compound	symmetry	system	theory	result	observed
orthorhombic RuCu3Al4 intermetallic	Cmmm	-	HSE06	formation energy -0.43 eV atom⁻¹	-
trigonal W3NbCN3	P3m1	-	PBEsol+DMFT	calculated VBM–CBM gap 0.00 eV	-
rhombohedral actinium potassium selenide (AcKSe2)	R-3m	-	optB88-vdW	calculated VBM–CBM gap 2.44 eV	-
GaMo2C MAX phase	-	[1-100] axis strained uniaxially by +1%	AM05	volume 13.0 Å^3/atom	-
NiCu3In2	P-3m1	-	MACE-MPA-0 (machine-learned potential)	volume 14.8 Å^3/atom	-
tetragonal nickel boride (Ni2B)	I4/mcm	under biaxial strain of -1% in the (001) plane	HSE03	volume 8.4 Å^3/atom	unstrained Ni2B (I4/mcm): volume 8.82 Å³/atom (diffraction)
tetragonal Cu2SiO4	I-42d	-	MS-B86bl	density of states within about 0.4 eV of the Fermi energy 0.378 states/eV per atom; spin polarization near EF -69.17 %; maximum spin magnetic moment on a single atom 0.701 μB	-
InAl2PAs2	I-4m2	-	PBEsol	effective mass of electrons 0.11 m_e	-